First-principles data

| Compound | Space group | Case | Method | Remark | Result | observed |
|---|---|---|---|---|---|---|
| Pb$_{6}$Sn$_{2}$Se$_{3}$Te$_{5}$ | Amm2 | - | DFT-PBEsol | - | enthalpy of formation -0.40 eV atom⁻¹ | - |
| MgHgBi | F$\bar{4}$3m | - | DFT-PBEsol | - | crystal density 8.645 g/cc; ⟨d$_{NN}$⟩ 3.002 Å; unit cell dimension a 6.934 Å; average Hg-site bond length (8 nearest neighbors) 3.002 Å | - |
| Ba2TiVO6 | P4/mmm | - | DFT (LDA) | doubtful: it includes the strain energy of another functional's geometry | enthalpy of formation -3.53 eV atom⁻¹ | - |
| NiAs-type MoN | - | biaxially strained by +1.5% in the (0001) plane | DFT-PBE | - | V/N 10.3 A^3/atom | unstrained MoN (P63mc): volume 10.01 Å³/atom (diffraction) |
| Re2AgGa | P4/mmm | - | BLYP | - | calculated band-gap energy 0.00 eV | - |
| Hf$_{3}$Ti$_{4}$N$_{7}$ | Immm | - | DFT-PBE | - | unit cell dimension a 3.108 Å; cell length b 4.386 Å; cell parameter along the c axis 21.76 Å; crystal density 9.238 g/cc; ⟨d$_{NN}$⟩ 2.159 Å | - |
| Sn2S3Se | Cm | at 6 GPa | PBE+D3(BJ) | doubtful | CBM effective mass 0.24 mₑ | - |
| laurionite (HPbOCl) | - | strained +2.25% in shear between [001] and [010] | rev-vdW-DF2 | - | calculated smallest direct gap 3.386 eV | - |
| 2H-WSSe | P63mc | -2% biaxial strain in the (0001) plane | PBE+D3(BJ) | - | strain perpendicular to the (0001) plane 0.712 % | - |
| Ta$_{2}$F | C2/m | - | DFT (r2SCAN) | - | enthalpy of formation -0.93 eV atom⁻¹ | - |
| ScInO$_{3}$ | R32 | - | DFT-PBE | - | V/N 12.6 A^3/atom | - |
| InGa$_{3}$Se$_{4}$ | P3m1 | (0001) biaxial strain, ε$_{∥}$ = +2%, ε$_{⊥}$ = 0 | HSE06+D3(BJ) | - | calculated smallest direct gap 1.004 eV | - |
| Ge$_{2}$HfTiO$_{6}$ | I4mm | at p = 6 GPa | DFT-PBEsol | - | V/N 12.1 A^3/atom | - |
| Mn$_{2}$Hf$_{2}$Ti$_{2}$Si$_{5}$ | Ibam | - | DFT-PBE | - | V/N 14.9 A^3/atom | - |
| Mo$_{2}$Pt$_{3}$Pd | Pmm2 | biaxially strained by +1% in the (001) plane | DFT-PBE | - | DOS within ~0.2 eV of E$_{F}$ 0.636 states/eV per atom | - |
| Ti$_{2}$CO | R$\bar{3}$m | (11$\bar{2}$0) biaxial strain, ε$_{∥}$ = +2%, ε$_{⊥}$ = 0 | MACE-MPA-0 (machine-learned potential) | - | strain energy 11.95 meV per atom; average in-plane normal stress (+ tensile, − compressive) 8.914 GPa | - |
| Gd3Mn4Co7B4 | Cmmm | - | PBE+U | - | unit cell dimension a 5.138 Å; cell length b 8.764 Å; cell parameter along the c axis 9.987 Å | - |
| SiGe | R$\bar{3}$m | +1% [11$\bar{2}$0] uniaxial strain | DFT-PBEsol | - | lowest ω$_{opt}$(Γ) (< 0 if imaginary) 79.63 1/cm | - |
| Ca2CuO2Br2 | - | sheet, +2.4% biaxial strain in its plane | DFT (LDA) | without LO-TO splitting | highest optical phonon frequency at Γ 589 1/cm | - |
| YGaN$_{2}$ | P3m1 | - | HSEsol | - | calculated smallest direct gap 2.443 eV | - |
| N-phase NaNbO$_{3}$ | - | - | DFT (LDA) | doubtful | harmonic average of the effective mass of holes over crystal directions 4.000 mₑ | - |
| VWSSe$_{3}$ | P3m1 | (0001) biaxial strain, ε$_{∥}$ = +3%, ε$_{⊥}$ = 0 | DFT-PBE | - | DOS within ~0.2 eV of E$_{F}$ 0.161 states/eV per atom; spin polarization near the Fermi level -51.77 %; highest spin magnetic moment among all atomic sites 1.183 Bohr magnetons | - |
| delafossite AgAlO$_{2}$ | R$\bar{3}$m | -2.4% [0001] uniaxial strain | PET-OMat-S (machine-learned potential) | without LO-TO splitting | highest optical phonon frequency at Γ 702 1/cm | unstrained AgAlO2 (3-layer polytype, R-3m): highest zone-centre phonon 711 cm⁻¹ (powder, Raman) |
| Sr$_{2}$ZrTiO$_{6}$ | I4/m | - | DFT-PBEsol | - | V/N 12.7 A^3/atom | - |